DFT results

When rhombohedral Zn<sub>2</sub>SeTe (R3m) is calculated with DFT-PBEsol, the lattice constant a is 4.145 Å, the lattice constant c is 20.29 Å, the density is 5.568 g/cm³ and the mean distance to the nearest neighbour is 2.490 Å. We ran DFT-PBE on hexagonal LuFeO<sub>3</sub> (P6<sub>3</sub>cm) (uniaxial strain ε = -0.8% along [0001]) and found that its largest spin moment on one atom is 3.483 μB, its energy relative to the unstrained cell is 0.308 meV/atom and its uniaxial stress, positive in tension is -1.305 GPa. As measured, unstrained LuFeO3 (P63cm) has an ordered moment of 2.84 μB (for Fe, 6 K, neutron diffraction). We ran DFT-PBE on a sheet of WVS2Te2 (on the lattice of WMoS2Te2) and found that its mean distance to the nearest neighbour is 2.482 Å, its height between the outermost atoms is 3.316 Å and its mean distance from the V site to its 6 nearest neighbours is 2.537 Å. When cubic TiO<sub>2</sub> (Fd-3m) (ε<sub>biax</sub> = +2.25% in the (001) plane, all other strains zero) is calculated with PET-OMAD-S (machine-learned potential), the energy relative to the unstrained cell is 14.06 meV/atom and the mean in-plane stress, positive in tension is 3.977 GPa.